DFT results

[PBEsol] orthorhombic Ge3PdPt5 [#38]: V/N = 15.1 Å^3/atom
[r2SCAN] SiGe [Cm], neutral Si vacancy (site 5 of 5), 30-atom cell, Ge-rich (remark: doubtful: it includes the strain energy of another functional's geometry): E_f = 3.86 eV
[PBEsol] In2SeS, neutral S-on-Se antisite in a sheet, 36-atom cell, from the pure elements: E_f = -0.14 eV
[PBE] cubic Pd (palladium) [#225], (111)-oriented surface, thickness t = 6.8 Å: surface energy per unit area = 1.38 J m⁻² [measured: Pd (fcc, Fm-3m): mean surface energy 2.1 J/m²]
[PBE+D3(BJ)] monoclinic ordered Hf0.5Ti0.5Se2 [#12], 2D slab, number of layers: 2: calculated bandgap energy = 0.00 eV
[HSE06] 2H-gallium antimonide, (11-20)-oriented surface, thickness t = 10.8 Å: calculated smallest direct gap = 1.687 eV [measured: GaSb (P63mc): band gap 0.84 eV (nanostructure, monochromated valence EELS onset)]
[PBEsol] cubic ordered Rb0.25Na0.75F [#221] (remark: doubtful: the cell and its end members may not have kept one structure): E_mix (ref. NaF and RbF, both Fm-3m) = 138.2 meV atom⁻¹
[PBE] BaPb3 [R-3m], (0001) surface, 5.7 Å film (remark: doubtful: it includes the strain energy of another functional's geometry): surface energy per unit area = 0.33 J m⁻²
[RPBE] matlockite (PbFCl) [P4/nmm], (100) surface, 10.2 Å film: surface energy per unit area = 0.27 J m⁻²
[PBE] rhombohedral ordered Na0.5Li0.5NbO3 [#146], neutral Li on the Nb site (Li_Nb) (site 2 of 2), 40-atom supercell, referenced to the pure elements: E_f = 11.78 eV
[SevenNet-0 (machine-learned potential)] Ti3Pb [P63/mmc], (0001) surface, 4.7 Å film: surface energy per unit area = 1.10 J m⁻²
[PBE+D3(BJ)] NbWSSe3 [P3m1], neutral S interstitial, 24-atom cell: maximum change in position of a host atom = 1.202 Å
[vdW-DF-cx] monoclinic LuS6V [#6] (remark: doubtful: it includes the strain energy of another functional's geometry): formation enthalpy = -1.04 eV atom⁻¹
[r2SCAN] rock-salt zinc oxide: a-axis lattice constant = 4.277 Å [measured: a = 4.275 Å (rocksalt, high-pressure phase, X-ray diffraction)]
[vdW-DF-cx] monoclinic HfS4Sn [#12], 2D slab, number of layers: 2: cleavage energy = 0.39 J m⁻²
[r2SCAN+rVV10] monoclinic ordered Sb2Se1.5S1.5 [#8]: calculated bandgap energy = 0.15 eV [measured: Sb2Se1.5S1.5 (alloy, Pnma): band gap 1.33 eV (nanostructure, optical absorption)]